Relaxed structures from a DFT study of Ag on Sr's site in SrTiO3 (Pm-3m)

They can include metastable forms and reference structures, such as a clean host or a free molecule. Learned potentials proposed many of the starting structures, and made any amorphous part.

A periodic cell (AgO78Sr25Ti26, charge +3), relaxed in r2SCAN:
130
Lattice="11.72 3.9067 0 0 11.72 -3.9067 3.9067 0 11.72" pbc="T T T"
O 7.818 13.709 -2.155
O 9.675 11.742 -2.116
Ti 1.918 9.584 -1.959
Ti 9.73 9.829 -1.986
O 3.832 10.008 -2.021
O 2.08 7.81 -1.856
O 7.799 9.67 -1.9
Ti 5.813 9.788 -1.949
O 5.963 11.716 -1.929
Ti 9.793 13.728 -1.918
O 11.723 13.548 -1.742
O 2.238 2.081 -0.001
Sr 3.967 3.947 -0.023
Sr 7.764 3.904 -0.022
O 1.859 5.754 0.001
O 5.955 5.888 -0.002
O 9.483 5.864 0.022
Sr 3.936 7.803 0.018
Sr 7.743 7.848 -0.014
Sr 11.683 7.835 -0.016
O 5.768 9.736 -0.005
O 9.818 9.824 -0.027
O 2.033 10.022 -0.041
Sr 7.791 11.697 0.019
Sr 11.655 11.677 0.03
O 9.608 13.592 -0.005
Sr 3.991 11.713 0.058
O 0.581 0.538 1.381
O 11.731 5.749 1.718
O 1.946 7.836 1.804
O 11.707 13.667 1.824
Ti 2.061 2.081 1.91
O 5.793 3.891 1.931
Ti 1.917 5.944 1.938
O 3.878 5.854 1.859
Ti 9.588 5.851 1.926
O 9.879 7.775 1.915
O 7.815 9.699 1.864
Ti 9.738 9.745 1.947
Ti 1.926 9.815 1.884
O 5.867 11.711 1.937
Ti 5.924 1.939 1.954
Ti 5.79 5.864 1.951
O 5.812 7.803 1.973
O 3.882 9.767 2.042
Ti 5.838 9.764 1.987
O 11.719 9.774 2.019
O 9.749 11.702 1.996
Ti 9.737 13.66 1.973
O 3.873 1.757 2.089
O 1.942 3.88 2.083
O 9.683 3.923 2.103
O 7.76 5.886 2.127
O 1.799 1.708 3.83
O 5.99 1.976 3.899
Sr 3.943 3.934 3.93
Sr 7.769 3.902 3.941
Sr 11.625 3.883 3.918
O 5.728 5.842 3.915
O 9.898 5.931 3.906
O 2.016 5.998 3.896
Sr 3.915 7.82 3.893
Sr 7.765 7.839 3.935
Sr 11.667 7.85 3.932
O 9.678 9.719 3.897
O 5.959 9.779 3.903
Sr 3.895 11.721 3.894
Sr 7.8 11.699 3.902
Sr 11.661 11.696 3.891
O 13.524 13.595 3.92
O 9.921 13.705 3.907
O 3.889 1.956 5.703
O 13.657 7.795 5.707
O 3.919 9.725 5.673
O 9.751 3.898 5.812
Ti 13.651 5.832 5.801
O 7.806 5.87 5.752
Ti 9.746 5.864 5.816
Ti 13.648 9.732 5.842
O 11.711 9.78 5.78
O 5.952 11.721 5.848
O 9.743 11.735 5.82
Ti 13.646 13.587 5.79
Ti 5.838 1.964 5.893
O 5.852 3.908 5.896
O 3.885 5.859 5.938
Ti 5.84 5.891 5.856
O 5.855 7.823 5.87
O 9.775 7.815 5.902
O 7.807 9.74 5.941
Ti 5.803 9.794 5.891
Ti 9.72 9.758 5.853
Ti 9.756 13.686 5.858
O 7.796 1.949 6.022
O 13.662 3.905 5.996
O 11.729 5.856 5.974
O 13.665 11.736 6.023
O 11.749 13.687 6.041
Sr 7.856 11.704 7.748
O 5.643 1.929 7.836
Sr 3.888 3.948 7.751
Sr 7.798 3.922 7.783
Sr 11.664 3.924 7.769
O 9.654 5.828 7.806
O 5.934 5.903 7.826
O 13.837 5.917 7.832
Sr 3.877 7.832 7.789
Sr 7.811 7.797 7.769
Sr 11.654 7.84 7.774
O 13.584 9.645 7.795
O 9.807 9.802 7.814
Sr 11.656 11.672 7.799
O 14.001 13.94 7.825
O 5.764 9.783 7.864
O 7.805 2.023 9.587
O 11.72 5.923 9.612
O 5.684 3.878 9.703
Ti 9.704 5.867 9.729
O 3.9 5.983 9.687
Ti 13.593 5.977 9.73
O 9.621 7.823 9.733
Ti 5.893 1.903 9.803
O 9.821 3.914 9.791
O 13.741 3.911 9.756
O 7.787 5.749 9.85
Ti 5.809 5.756 9.759
O 13.808 7.811 9.812
O 3.894 1.768 10.156
Ag 15.12 3.971 11.281
O 9.608 1.927 11.71

A periodic cell (AgO78Sr25Ti26, atomic moments summing to 0.9 μB), relaxed in r2SCAN:
130
Lattice="11.72 3.9067 0 0 11.72 -3.9067 3.9067 0 11.72" pbc="T T T"
O 1.684 11.723 -2.079
O 5.668 7.824 -1.959
O 7.787 9.609 -1.971
Ti 5.872 9.76 -1.975
Ti 9.775 9.756 -1.963
O 11.703 9.929 -1.962
O 3.871 9.951 -1.961
O 9.582 11.71 -1.961
Ti 9.796 13.668 -1.969
O 2.105 7.831 -1.947
Ti 1.966 9.722 -1.896
O 5.988 11.715 -1.949
O 11.692 13.46 -1.919
O 7.788 13.813 -1.941
O 1.994 2.035 -0.019
Sr 3.916 3.907 -0.001
Sr 7.832 3.906 0.01
O 1.929 5.84 -0.01
O 5.854 5.872 -0.005
O 9.689 5.895 -0.009
Sr 3.916 7.785 0.005
Sr 7.819 7.801 -0.012
Sr 11.716 7.782 -0.015
O 1.938 9.844 -0.014
O 5.851 9.765 -0.007
O 9.737 9.771 -0.005
Sr 3.921 11.734 0.027
Sr 7.822 11.724 -0.006
Sr 11.695 11.694 0.01
O 9.751 13.665 0.001
Ti 1.942 1.963 1.935
O 5.693 3.903 1.947
Ti 5.88 5.847 1.943
Ti 9.813 5.816 1.91
Ti 1.952 5.861 1.943
O 3.886 5.996 1.939
O 1.807 7.822 1.906
O 9.604 7.82 1.945
O 3.894 9.633 1.916
O 11.702 9.634 1.942
Ti 9.76 9.738 1.944
Ti 5.855 9.761 1.913
Ti 9.762 13.668 1.942
O 3.875 1.779 1.959
Ti 5.874 1.944 1.957
O 2.076 3.906 1.982
O 9.872 3.903 1.973
O 7.79 5.723 1.966
O 11.695 6.062 1.964
O 5.974 7.817 1.955
Ti 1.951 9.776 1.988
O 7.788 9.903 1.97
O 2.08 11.719 1.989
O 5.713 11.721 1.951
O 9.885 11.722 1.96
O 7.802 13.545 1.951
O 11.719 13.808 1.964
O 1.931 1.873 3.881
O 5.844 1.958 3.906
Sr 3.902 3.901 3.898
Sr 7.82 3.899 3.895
Sr 11.711 3.905 3.887
O 5.833 5.868 3.905
O 9.757 5.869 3.899
Sr 3.897 7.791 3.87
Sr 7.831 7.784 3.865
Sr 11.71 7.816 3.896
O 5.791 9.766 3.907
O 9.753 9.762 3.907
O 13.654 9.806 3.894
Sr 3.902 11.728 3.925
Sr 7.827 11.733 3.877
Sr 11.713 11.725 3.898
O 13.719 13.646 3.912
O 9.758 13.683 3.902
O 3.894 2.095 5.837
O 9.62 3.912 5.847
Ti 5.856 5.85 5.849
Ti 9.762 5.859 5.832
O 7.794 6.023 5.842
O 13.522 7.814 5.805
Ti 5.888 9.746 5.795
Ti 9.781 9.769 5.847
Ti 13.684 9.786 5.849
O 6.072 11.732 5.814
O 9.591 11.717 5.85
O 11.711 13.515 5.837
Ti 5.854 1.949 5.869
O 5.99 3.919 5.861
O 3.894 5.714 5.854
O 11.709 5.729 5.856
Ti 13.667 5.862 5.865
O 5.668 7.836 5.853
O 9.901 7.818 5.866
O 7.788 9.597 5.852
O 11.708 9.923 5.859
O 3.893 10.022 5.947
O 13.842 11.734 5.861
Ti 9.751 13.678 5.855
Ti 13.653 13.703 5.896
O 5.836 1.96 7.803
Sr 3.897 3.894 7.808
Sr 7.809 3.898 7.804
Sr 11.697 3.919 7.799
O 5.849 5.894 7.803
O 9.737 5.858 7.805
O 13.674 5.891 7.801
Sr 3.906 7.811 7.812
Sr 7.833 7.778 7.806
Sr 11.736 7.803 7.805
O 5.835 9.77 7.805
O 9.735 9.773 7.807
O 13.657 9.753 7.798
Ag 4.258 11.377 7.813
Sr 7.809 11.72 7.818
Sr 11.714 11.723 7.813
O 13.596 13.642 7.816
O 9.752 13.667 7.808
O 7.809 2.128 9.746
O 5.69 3.918 9.723
O 13.444 3.916 9.708
O 11.697 6.034 9.739
O 3.895 1.811 9.762
Ti 5.852 1.911 9.786
O 9.913 3.912 9.775
O 7.795 5.711 9.764
Ti 5.866 5.812 9.757
Ti 13.704 5.83 9.789
Ti 9.79 5.859 9.755
O 13.815 7.817 9.767

A periodic cell (AgO78Sr25Ti26, charge +2, atomic moments summing to 0.9 μB), relaxed in r2SCAN:
130
Lattice="11.72 3.9067 0 0 11.72 -3.9067 3.9067 0 11.72" pbc="T T T"
O 1.856 7.795 -1.955
Ti 1.906 9.82 -1.997
Ti 5.829 9.766 -1.959
O 7.811 9.849 -2.019
Ti 9.744 9.838 -1.965
Ti 9.798 13.727 -2
O 11.715 13.685 -1.962
O 0.001 5.729 -1.904
O 3.908 9.659 -1.892
O 2.054 11.703 -1.858
O 5.763 11.717 -1.94
O 9.847 11.705 -1.94
O 7.793 13.596 -1.853
O 1.596 1.816 -0.004
Sr 7.86 3.874 0.035
Sr 3.955 3.961 0.023
O 10.124 5.737 -0.009
O 2.033 5.892 -0.003
O 5.745 5.896 -0.008
Sr 3.89 7.841 0.003
Sr 7.764 7.877 0.012
Sr 11.72 7.877 -0.009
O 1.899 9.714 0.02
O 5.91 9.75 0.002
O 9.709 9.769 -0.011
Sr 3.909 11.686 -0.004
Sr 7.818 11.728 -0.023
Sr 11.714 11.739 0
O 9.834 13.647 0.006
O 3.862 2.013 1.742
O 7.843 5.913 1.753
Ti 5.867 1.946 1.908
O 1.898 3.885 1.865
O 5.91 3.909 1.94
Ti 1.97 5.856 1.934
Ti 5.898 5.866 1.932
O 9.816 7.788 1.874
Ti 1.948 9.763 1.934
O 3.907 9.825 1.918
Ti 9.773 9.765 1.928
O 11.72 9.818 1.889
O 5.913 11.732 1.926
Ti 9.756 13.674 1.908
Ti 1.93 1.94 1.988
O 9.665 3.893 2.022
O 3.914 5.809 2.031
Ti 9.816 5.847 2.012
O 2.008 7.814 2.02
O 5.819 7.824 1.994
O 7.812 9.717 1.998
Ti 5.864 9.776 1.958
O 9.703 11.718 1.964
O 11.712 13.616 2.031
O 11.723 5.831 2.231
Sr 3.905 11.71 3.849
Sr 7.867 11.712 3.838
O 2.133 2.008 3.909
O 5.697 1.966 3.898
Sr 3.922 3.934 3.875
Sr 7.811 3.896 3.898
Sr 11.717 3.871 3.896
O 5.988 5.85 3.895
O 9.599 5.895 3.902
Sr 3.917 7.802 3.872
Sr 7.82 7.835 3.89
Sr 11.707 7.847 3.9
O 9.804 9.733 3.892
O 13.609 9.697 3.898
O 5.819 9.848 3.931
Sr 11.72 11.712 3.866
O 9.654 13.699 3.911
O 13.722 13.771 3.934
O 11.716 5.958 5.713
Ti 5.845 1.951 5.797
O 7.794 2.025 5.753
O 9.837 3.918 5.833
O 13.602 3.924 5.809
Ti 5.879 5.855 5.842
Ti 13.679 5.861 5.816
O 3.913 5.971 5.777
O 6.017 7.819 5.837
Ti 9.748 9.8 5.847
Ti 13.656 9.754 5.836
O 7.784 9.988 5.802
O 9.93 11.741 5.821
O 13.514 11.715 5.81
Ti 9.84 13.696 5.839
O 11.743 13.887 5.779
O 5.776 3.909 5.868
Ti 9.764 5.877 5.861
O 9.636 7.834 5.875
O 13.757 7.811 5.91
O 3.906 9.496 5.881
Ti 5.832 9.719 5.879
O 11.71 9.663 5.905
Ti 13.729 13.611 5.863
O 3.901 1.899 6.022
O 7.818 5.771 5.976
O 5.495 11.727 5.984
Sr 11.678 3.88 7.731
Sr 3.905 3.998 7.73
O 6.01 1.912 7.833
Sr 7.845 3.937 7.764
O 5.778 5.847 7.812
O 13.502 5.789 7.828
O 9.912 5.851 7.814
Sr 3.9 7.828 7.826
Sr 7.815 7.827 7.814
Sr 11.674 7.87 7.763
O 5.954 9.705 7.826
O 9.698 9.79 7.803
O 13.739 9.774 7.806
Sr 7.783 11.692 7.846
Sr 11.709 11.705 7.818
O 13.553 13.593 7.821
O 9.884 13.664 7.803
O 3.904 2.16 9.552
Ti 5.986 2.033 9.68
Ti 13.549 5.939 9.68
O 7.82 5.965 9.658
O 9.897 7.799 9.74
O 6.008 3.882 9.828
O 9.607 3.905 9.771
Ti 5.836 5.928 9.754
Ti 9.716 5.865 9.768
O 13.527 7.782 9.795
O 7.79 1.766 9.933
O 14.035 3.91 9.899
O 11.744 5.667 9.946
Ag 3.902 0.614 11.104

A periodic cell (AgO78Sr25Ti26, charge -1), relaxed in r2SCAN:
130
Lattice="11.72 3.9067 0 0 11.72 -3.9067 3.9067 0 11.72" pbc="T T T"
O 1.954 7.808 -1.951
Ti 1.932 9.773 -1.971
Ti 5.853 9.764 -1.954
O 7.81 9.764 -1.954
Ti 9.765 9.763 -1.954
O 5.853 11.717 -1.955
O 7.809 13.662 -1.953
Ti 9.776 13.687 -1.972
O 3.908 9.757 -1.95
O 1.99 11.718 -1.913
O 9.762 11.713 -1.949
O 11.718 13.638 -1.918
O 1.992 1.982 0.001
Sr 3.905 3.901 0
Sr 7.834 3.902 -0.003
O 1.951 5.855 -0.001
O 5.864 5.858 -0.002
O 9.726 5.894 0.002
Sr 3.899 7.816 -0.005
Sr 7.814 7.811 -0.004
Sr 11.72 7.785 -0.003
O 1.959 9.758 0.003
O 5.858 9.765 -0.001
O 9.766 9.757 0.001
Sr 3.903 11.716 0
Sr 7.816 11.721 -0.007
Sr 11.718 11.716 -0.004
O 9.759 13.664 0
Ti 1.934 1.93 1.94
Ti 9.777 5.844 1.937
Ti 9.766 13.671 1.947
O 11.718 13.67 1.946
O 3.91 1.959 1.96
Ti 5.858 1.951 1.953
O 1.956 3.908 1.958
O 5.864 3.906 1.952
O 9.728 3.902 1.985
Ti 1.951 5.852 1.951
O 3.905 5.859 1.951
Ti 5.862 5.86 1.95
O 7.808 5.864 1.959
O 11.718 5.89 1.985
O 1.951 7.809 1.953
O 5.858 7.813 1.95
O 9.761 7.813 1.963
Ti 1.951 9.763 1.952
O 3.907 9.765 1.959
Ti 5.861 9.767 1.956
O 7.814 9.765 1.952
Ti 9.767 9.759 1.955
O 11.719 9.761 1.954
O 5.86 11.718 1.958
O 9.767 11.716 1.953
O 7.811 13.67 1.954
O 13.671 15.624 1.951
O 1.956 1.957 3.912
O 5.86 1.95 3.908
Sr 3.9 3.898 3.9
Sr 7.812 3.902 3.902
Sr 11.716 3.901 3.882
O 5.855 5.859 3.904
O 9.761 5.861 3.91
Sr 3.902 7.812 3.904
Sr 7.812 7.81 3.906
Sr 11.72 7.807 3.907
O 5.865 9.758 3.902
O 9.766 9.764 3.909
O 13.671 9.764 3.907
Sr 3.903 11.719 3.928
Sr 7.812 11.719 3.91
Sr 11.723 11.723 3.91
O 9.768 13.671 3.904
O 13.664 13.669 3.902
O 3.905 9.73 5.82
O 5.895 11.716 5.821
Ti 5.857 1.95 5.864
O 3.905 1.951 5.862
O 5.857 3.904 5.857
O 9.763 3.903 5.856
O 3.903 5.861 5.86
Ti 5.855 5.861 5.857
O 7.809 5.855 5.858
Ti 9.763 5.854 5.855
O 11.717 5.856 5.857
Ti 13.672 5.858 5.859
O 5.862 7.807 5.854
O 9.764 7.808 5.862
O 13.672 7.813 5.862
Ti 5.844 9.776 5.872
O 7.814 9.755 5.856
Ti 9.76 9.761 5.862
O 11.718 9.763 5.861
Ti 13.671 9.768 5.861
O 9.76 11.715 5.86
O 13.668 11.717 5.853
Ti 9.764 13.67 5.859
O 11.716 13.667 5.855
Ti 13.686 13.685 5.871
O 5.861 1.956 7.81
Sr 3.905 3.903 7.816
Sr 7.806 3.899 7.819
Sr 11.72 3.903 7.811
O 5.858 5.86 7.811
O 9.762 5.856 7.812
O 13.668 5.862 7.811
Sr 3.902 7.833 7.814
Sr 7.808 7.81 7.814
Sr 11.724 7.806 7.818
O 5.89 9.733 7.812
O 9.762 9.762 7.814
O 13.672 9.771 7.812
Sr 7.787 11.715 7.814
Sr 11.716 11.719 7.813
O 13.639 13.635 7.809
O 9.763 13.67 7.813
O 3.906 1.985 9.738
O 13.636 3.908 9.732
Ti 5.845 1.932 9.783
O 7.816 1.958 9.76
O 5.864 3.907 9.762
O 9.77 3.904 9.765
Ti 13.688 5.842 9.78
O 3.905 5.857 9.765
Ti 5.858 5.856 9.766
O 7.813 5.858 9.766
Ti 9.769 5.856 9.766
O 11.715 5.864 9.76
O 9.766 7.81 9.766
O 13.668 7.815 9.759
Ag 15.618 3.904 11.716

A periodic cell (AgO36Sr11Ti12, charge +3), relaxed in r2SCAN with forces of up to 0.31 eV/Å left:
60
Lattice="3.9067 7.8133 3.9067 3.9067 3.9067 -7.8133 -3.9067 7.8133 -3.9067" pbc="T T T"
Ti 1.872 9.848 -9.737
Ti 1.919 13.602 -9.734
O 1.871 11.749 -9.513
Sr 0.051 7.839 -7.863
Sr -0.07 11.75 -7.871
O 1.962 6.104 -7.827
Sr 3.905 7.817 -7.797
O 1.974 9.638 -7.825
O 1.963 13.857 -7.828
Ti 2.028 5.866 -5.966
Ti -1.863 9.775 -5.984
O 2 11.744 -6.014
Ti 5.807 9.617 -5.907
O 3.919 9.696 -5.872
Ti 1.973 9.78 -5.877
O -0.018 9.92 -5.861
Ti 1.813 13.661 -5.92
O 3.913 6.044 -5.8
O 4.744 12.378 -5.816
O 3.962 13.659 -5.834
O 2.002 15.591 -5.76
O 3.897 17.498 -5.79
O 1.853 7.854 -5.743
Ag -3.408 7.832 -4.416
Sr 0.043 7.825 -3.96
Sr 0.033 11.69 -3.984
O 1.873 2.141 -3.903
O 1.935 5.762 -3.887
O -2.133 6.248 -3.921
Sr 3.819 7.83 -3.894
O -2.098 9.415 -3.909
O 5.806 9.666 -3.944
O 1.944 9.917 -3.911
O 1.85 13.531 -3.911
Sr 3.802 11.653 -3.758
O 2.197 15.659 -2.255
O -1.785 11.744 -2.176
O 1.977 7.84 -2.051
Ti 5.873 9.825 -2.063
O 5.889 11.751 -2.056
Ti 2.014 13.707 -2.063
O 3.876 5.811 -1.983
Ti 1.861 5.852 -2.016
O -0.044 5.964 -2.024
O -0.026 9.713 -1.986
Ti 1.912 9.75 -1.966
O 3.904 9.808 -1.976
O 3.877 13.591 -1.948
O 1.798 3.891 -1.759
O 1.808 11.81 -1.8
O -0.114 14.163 -1.832
Sr -0.047 7.778 -0.135
Sr 3.951 7.838 -0.135
Sr 3.946 11.77 -0.116
O 2.052 9.71 0.013
Sr -0.021 11.776 -0.027
O 1.966 6.102 0.056
O 2.072 11.783 1.74
Ti 2.096 9.939 1.905
O 3.874 9.375 2.058

A periodic cell (AgO36Sr11Ti12, charge -1), relaxed in r2SCAN:
60
Lattice="3.9067 7.8133 3.9067 3.9067 3.9067 -7.8133 -3.9067 7.8133 -3.9067" pbc="T T T"
O 1.996 7.817 -9.658
O 1.989 15.631 -9.66
O -0.003 9.692 -9.638
Sr 0.007 7.805 -7.81
O 2.049 9.873 -7.817
Sr 0.002 11.712 -7.82
O 1.863 13.566 -7.823
Sr 3.907 15.628 -7.811
O 1.898 7.817 -5.968
O -0.002 9.816 -5.969
O 3.906 13.724 -5.964
O 1.902 15.628 -5.982
Ti 1.973 5.836 -5.872
O 3.899 5.939 -5.918
Ti 1.962 9.753 -5.864
Ti 1.968 13.672 -5.857
O -0.006 5.818 -5.774
O -1.877 7.814 -5.792
Ti -1.958 9.746 -5.838
O 3.905 9.717 -5.762
O 1.997 11.722 -5.761
O 0.001 13.635 -5.779
O 1.957 3.909 -5.718
Sr 0.004 3.905 -3.901
O 2.032 5.976 -3.908
Ag -3.893 7.801 -3.895
Sr -0.001 7.802 -3.908
Sr 3.906 7.806 -3.904
O 1.848 9.658 -3.912
O -1.833 9.906 -3.917
O 5.946 9.864 -3.913
Sr 0.013 11.719 -3.91
Sr 3.928 11.71 -3.905
O 5.731 13.605 -3.908
O 2.048 13.776 -3.919
O 1.912 3.908 -2.078
O -1.98 7.814 -2.05
O 3.903 9.802 -2.062
O 1.918 11.72 -2.077
O 0.003 13.677 -2.094
Ti -1.966 5.859 -1.972
O -0.004 5.903 -2.043
Ti -1.963 9.745 -1.963
Ti 1.961 9.768 -1.952
O 0 1.939 -1.893
Ti 1.954 5.85 -1.949
O -0.005 9.728 -1.86
Ti 5.882 9.775 -1.949
Ti 1.952 13.684 -1.938
O 1.988 7.816 -1.847
Sr 0.006 3.893 0.006
O 1.862 5.749 -0.008
Sr 0 7.804 -0.005
Sr 3.91 7.809 0.014
O 5.757 9.657 -0.012
O 2.042 9.885 -0.008
O 1.895 13.529 -0.006
O 1.873 7.818 1.796
Ti 1.982 5.865 1.978
Ti 1.978 9.741 1.969

A periodic cell (AgO36Sr11Ti12, charge +3), relaxed in HSE06 with forces of up to 0.17 eV/Å left:
60
Lattice="3.9067 7.8133 3.9067 3.9067 3.9067 -7.8133 -3.9067 7.8133 -3.9067" pbc="T T T"
O 0.613 12.308 -10.333
Ti 1.953 9.561 -9.76
O 1.978 15.61 -9.563
O 0.081 9.638 -9.528
O 1.865 13.401 -7.931
O 2.126 9.879 -7.821
Sr -0.054 11.712 -7.779
O 3.958 5.757 -6.079
O 0.049 9.776 -5.972
O 3.988 13.67 -6.037
O 1.976 15.586 -6.048
Ti 1.799 5.85 -5.929
O 2.073 7.79 -5.883
Ti 1.98 9.799 -5.908
Ti 1.917 13.685 -5.854
Ti 5.804 13.684 -5.909
O -1.863 7.792 -5.838
O 2.047 11.681 -5.784
O 0.025 13.594 -5.797
O 1.928 3.917 -5.704
O -0.003 5.849 -5.716
Ti -1.891 9.775 -5.75
O 4.014 9.784 -5.681
Ag 7.347 11.791 -4.314
Sr 0.079 7.836 -3.962
Sr 0.129 11.767 -3.953
O 2.084 13.709 -3.963
O 2.044 5.928 -3.867
Sr 3.864 7.805 -3.862
O 1.888 9.707 -3.87
O -1.631 9.918 -3.884
O 6.264 10.052 -3.865
Sr 3.862 11.717 -3.892
O 5.62 13.677 -3.873
Sr 3.832 15.608 -3.857
O 3.977 9.747 -2.107
O 0.063 13.588 -2.108
O 1.802 3.873 -2.001
Ti 1.924 5.913 -2.026
O -0.047 6.083 -2.019
Ti 2.054 9.786 -2.002
O -1.759 3.876 -1.899
O 2.066 7.788 -1.853
Ti 5.927 9.837 -1.876
Ti -1.797 9.886 -1.943
O 1.973 11.668 -1.932
Ti 1.879 13.751 -1.873
O 0.013 9.608 -1.809
O 0.041 1.742 -1.503
Sr 3.942 11.733 -0.054
Sr 0.029 3.876 0.002
Sr 0.047 7.802 0.012
Sr 3.961 7.805 -0.035
O 5.746 9.69 0.017
Sr 0.014 11.796 0.01
O 1.875 5.785 0.068
O 2.202 9.763 0.085
O 1.879 13.657 0.069
Ti 1.95 5.805 1.891
O 2.111 7.796 1.984

A periodic cell (AgO36Sr11Ti12, charge +2, net moment 1 μB), relaxed in HSE06 with forces of up to 0.15 eV/Å left:
60
Lattice="3.9067 7.8133 3.9067 3.9067 3.9067 -7.8133 -3.9067 7.8133 -3.9067" pbc="T T T"
O 0.01 9.791 -9.798
Ti 1.954 13.641 -9.706
O 2.34 5.711 -7.816
Sr 0.018 7.844 -7.847
O -1.821 9.714 -7.764
O 1.88 9.759 -7.777
Sr 0.038 11.726 -7.834
O 2.119 13.677 -7.811
Ti 5.723 13.753 -5.967
O 2.074 7.784 -5.891
O 5.738 7.791 -5.926
Ti -1.81 9.847 -5.945
Ti 2.055 9.789 -5.911
O 3.939 9.924 -5.928
Ti 2.052 5.864 -5.787
O 1.835 11.703 -5.844
Ti 1.891 13.702 -5.836
O 2.062 15.589 -5.849
O 5.742 15.578 -5.805
O -0.03 9.599 -5.698
O 3.949 13.495 -5.678
O 3.909 5.799 -5.578
O -1.817 5.779 -3.888
O 1.836 5.838 -3.886
Sr -0.02 7.788 -3.908
Sr 3.926 7.818 -3.899
O -2.35 9.619 -3.915
O 2.066 9.748 -3.893
O 5.763 9.681 -3.891
Sr 0.07 11.732 -3.92
Sr 3.973 11.696 -3.892
O 1.863 13.715 -3.877
O -0.058 9.843 -2.149
O 3.896 13.798 -2.075
Ti -2.014 5.93 -2.034
O 3.925 5.945 -2.04
O 1.862 7.8 -1.966
Ti 1.99 9.743 -2.039
Ti 5.912 9.822 -2.047
O 2.065 11.705 -1.956
Ti 1.958 13.604 -1.962
O 2.089 3.881 -1.877
O 0.022 5.751 -1.857
Ti 1.893 5.893 -1.939
O -1.84 7.782 -1.888
O 5.737 11.693 -1.886
O 0.004 13.404 -1.917
O 3.891 9.668 -1.845
O 1.575 15.632 -1.806
Sr 3.925 7.826 -0.067
Sr 3.919 11.782 -0.097
Sr -0.01 3.955 -0.014
O 2.034 5.935 0.028
Sr -0.035 7.79 -0.042
O 1.776 9.724 0.016
Sr -0.022 11.743 -0.023
O 3.904 9.976 1.73
Ti 2.057 5.774 1.936
O 2.349 7.823 2.092
Ag 3.906 8.45 3.266

A periodic cell (AgO36Sr11Ti12, charge +1), relaxed in HSE06 with forces of up to 0.17 eV/Å left:
60
Lattice="3.9067 7.8133 3.9067 3.9067 3.9067 -7.8133 -3.9067 7.8133 -3.9067" pbc="T T T"
O 0.009 9.82 -9.816
Ti 1.945 13.644 -9.715
O 2.343 5.71 -7.786
Sr 0.019 7.844 -7.846
O -1.801 9.704 -7.787
O 1.866 9.764 -7.777
Sr 0.03 11.713 -7.804
O 2.13 13.678 -7.803
Sr 3.898 15.63 -7.818
O -0.01 5.997 -5.988
Ti -1.938 9.858 -5.963
O 2.067 7.785 -5.896
O 5.727 7.784 -5.927
Ti 2.01 9.776 -5.902
O 3.929 9.919 -5.93
Ti 2.045 5.855 -5.793
O 1.84 11.708 -5.843
Ti 1.946 13.7 -5.839
O 2.081 15.595 -5.846
O 5.713 15.598 -5.782
O -0.061 9.61 -5.708
O 3.978 13.499 -5.688
O 3.906 5.792 -5.547
O -1.817 5.776 -3.884
O 1.831 5.845 -3.879
Sr -0.044 7.811 -3.93
Sr 3.922 7.816 -3.897
O -2.352 9.608 -3.887
O 2.057 9.743 -3.904
O 5.761 9.67 -3.892
Sr 0.059 11.729 -3.942
Sr 3.987 11.712 -3.922
O 1.873 13.717 -3.876
O -0.057 9.853 -2.157
Ti -2.006 5.925 -2.024
O 3.936 5.958 -2.042
O 1.855 7.805 -1.967
Ti 1.985 9.748 -2.033
Ti 5.918 9.815 -2.039
O 2.078 11.697 -1.966
Ti 1.95 13.608 -1.962
O 2.109 3.898 -1.869
Ti 1.915 5.897 -1.943
O -1.829 7.785 -1.877
O 3.894 9.655 -1.854
O 5.727 11.694 -1.89
O 0.003 13.37 -1.919
O 0.019 5.751 -1.847
O 1.574 15.601 -1.805
Sr 3.926 7.836 -0.05
Sr 3.92 11.778 -0.089
Sr -0.006 3.942 -0.028
O 2.039 5.939 0.028
Sr -0.018 7.796 -0.018
O 1.76 9.726 -0.005
O 3.901 10.062 1.634
Ti 1.951 9.864 1.834
Ti 2.04 5.779 1.937
O 2.345 7.79 2.101
Ag 3.904 8.375 3.338

A periodic cell (AgO36Sr11Ti12, net moment 1 μB), relaxed in HSE06 with forces of up to 0.14 eV/Å left:
60
Lattice="3.9067 7.8133 3.9067 3.9067 3.9067 -7.8133 -3.9067 7.8133 -3.9067" pbc="T T T"
O 1.677 11.733 -9.902
Ti 2.017 9.721 -9.686
Sr 0.025 7.815 -7.807
O 1.952 9.835 -7.835
Sr 0.021 11.726 -7.833
O 1.935 13.619 -7.837
Ti 2.043 5.861 -5.87
O -1.769 7.847 -5.902
O 1.781 7.838 -5.885
O 3.897 9.633 -5.875
Ti -1.921 9.733 -5.856
O -0.012 9.936 -5.9
O 5.649 11.746 -5.884
O -0.031 13.534 -5.889
Ti 2.01 13.699 -5.908
O 3.866 13.835 -5.868
O 1.768 15.609 -5.871
O 2.049 3.918 -5.846
O 3.874 6.075 -5.844
Ti 1.97 9.777 -5.805
Ti 5.881 9.796 -5.819
O 2.083 11.725 -5.835
O 3.859 17.38 -5.816
Sr 0.064 3.88 -3.903
O 1.923 5.89 -3.92
Ag -3.496 7.449 -3.895
Sr 0.039 7.791 -3.904
Sr 3.912 7.829 -3.889
O 5.778 9.733 -3.9
O 1.928 9.766 -3.916
O -1.917 9.856 -3.93
Sr 0.018 11.71 -3.947
Sr 3.958 11.71 -3.897
O 1.893 13.677 -3.899
O 5.791 13.732 -3.915
O -1.811 3.942 -1.963
O 1.789 3.939 -1.974
Ti 2.012 5.843 -1.951
O -0.048 9.593 -1.951
Ti -1.909 9.797 -1.992
Ti 5.93 9.798 -1.959
O 3.855 9.915 -1.952
O 1.748 11.743 -1.96
O 3.854 13.521 -1.956
Ti 2.012 13.645 -2.034
O -0.036 6.041 -1.946
O 2.07 7.831 -1.942
Ti 1.996 9.756 -1.903
O -1.793 11.729 -1.947
O -0.026 13.926 -1.853
Sr 0.055 3.898 0.016
O 1.989 5.862 0.014
Sr 0.042 7.818 0.027
Sr 3.939 7.817 0.009
O 1.926 9.789 -0.002
O 5.82 9.78 -0.01
Sr 0.039 11.725 0.008
O 1.924 13.686 -0.003
O 3.881 9.66 1.937
Ti 2.033 9.71 2.015
